Computed values

At the DFT-r2SCAN level, the (100) surface of Mg4Au2In5 [P2/m] shows a specific surface energy of 0.57 J m-2.

At the AMSET without the carriers' screening of phonons (r2SCAN's bands fitted to HSE06's, with spin-orbit coupling) level, Sc$_{3}$InS$_{6}$ [C2/c] (temperature: 900, bands: hse06, carriers: holes, doping: 19) shows an AMSET-calculated hole mobility μ$_{h}$ at 900 K of 3 cm² V⁻¹ s⁻¹, a μ$_{h}$ (AMSET, 900 K, second-best axis) of 2 cm² V⁻¹ s⁻¹, a POP share of the total hole scattering rate at 900 K (pure crystal) of 97 %, a polar optical phonon scattering rate of holes in the pure crystal at 900 K of 489.4 per ps, an AMSET-calculated mobility at 900 K for a hole concentration of 10¹⁹ cm⁻³ of 2 cm² V⁻¹ s⁻¹ and an AMSET electrical conductivity at 900 K for a hole concentration of 10¹⁹ cm⁻³ of 4 S/cm.

According to an optimally tuned hybrid (PBE-based, with a spin-orbit correction), cadmium pyrotantalate [Fd$\bar{3}$m] has an excess of the minimum direct energy gap over E$_{g}$ as predicted by the optimally tuned hybrid of 0.44 eV.

At the r2SCAN+rVV10 level, a (111) slab of ZrRhCu$_{2}$ [I4/mmm] shows a specific surface energy of 2.28 J m-2.

At the r2SCAN+rVV10 level, the (211) surface of Ba4O3 [Pm-3m] shows a work function Φ of 2.58 eV.

At the DFT-r2SCAN level, Fe5Ir7 [Cmmm] shows a maximum local magnetic moment of 3.07 Bohr magnetons, a magnetization of 0.16 T and a spin polarization ratio at the Fermi energy (absolute value) of 8 %.

At the DFT-r2SCAN level, VMnCoGa [F-43m] shows a maximum local magnetic moment of 2.23 Bohr magnetons, a magnetization of 0.00 T and a spin polarization ratio at the Fermi energy (absolute value) of 95 %. As measured, VMnCoGa (alloy, Fm-3m) has a saturation moment per atom of 0.0925 μB (5 K, magnetization).

According to DFT-r2SCAN, La4Ti3O12 [R-3] has an atomic volume of 12.3 Å^3/atom. In the lab, it shows a volume of 12.33 Å³/atom (diffraction).

According to DFT-r2SCAN, α-strontium uranate has a lattice thermal conductivity along the a axis at 300 K from the Boltzmann transport equation with r2SCAN of 8.16 W/m-K, a κ$_{L}$ along b at 300 K (r2SCAN, phonon BTE) of 8.16 W/m-K, a phonon thermal conductivity along the c axis at 300 K from r2SCAN Boltzmann transport calculations of 8.00 W/m-K, a phonon mean free path at which the normalized cumulative κ$_{L}$ reaches 0.5 (BTE with r2SCAN, T = 300 K) of 19.7 nm, a Tr(κ$_{L}$)/3 of the isotopically pure material at 300 K (BTE, r2SCAN functional) of 8.12 W/m-K and a four-phonon scattering fraction for heat-carrying modes at 300 K from the Boltzmann transport equation with r2SCAN of 4.2 %.

According to r2SCAN, quasi-harmonic to first order, LaIr$_{6}$B$_{4}$ [P6/mmm] has an average linear CTE at 300 K (r2SCAN) of 6.1 ppm/K, a mean linear CTE (300–1000 K, r2SCAN) of 7.0 ppm/K, an average Grüneisen parameter at 300 K (r2SCAN) of 1.81 and a thermal pressure coefficient αK_T at 300 K calculated with r²SCAN of 4.34 MPa/K.

According to r2SCAN+rVV10, NiGaSn [F$\bar{4}$3m] has an atomic volume of 17.0 Å^3/atom.

According to DFT-r2SCAN, MnCo$_{3}$Ge$_{2}$ [Pmma] has a G-modulus of 62 GPa and a Young's modulus of 166 GPa.

According to DFT-r2SCAN, MgRu2P [Cmcm] has a theoretical electronic band gap of 0.00 eV.

According to Boltzmann equation in r2SCAN+rVV10, InAsTe3 [P21/m] has an off-diagonal fraction κ$_{OD}$/κ$_{L}$ at 300 K (BTE, r2SCAN) of 18.00 % and a mean relative spectral width of the phonon modes at 300 K from Boltzmann transport theory at the r²SCAN level of 5.00 %.

At the Meep, on r2SCAN with the gap of HSE06 level, Zn(N3)2 [C2] shows an efficiency η of a metalens zone (λ = 365 nm) of 49.4 %.

At the Meep, on r2SCAN with the gap of HSE06 level, V2SiO5 [P-1] shows a wire-grid extinction ratio (ER) at λ = 193 nm of 14.6 dB and a wire grid polarizer transmission (193 nm) of 45 %.